GGA-PBE gives chalcopyrite CuInSe$_2$ a volume of 25.5 Å³ per atom. As measured, it has a volume of 24.30 Å³/atom (293 K, diffraction).